Benchmark for BaTeO3 (Pnma)

Volume: calculated: DFT (r2SCAN) 18.92 Å³/atom | experiment: 18.65 Å³/atom (diffraction)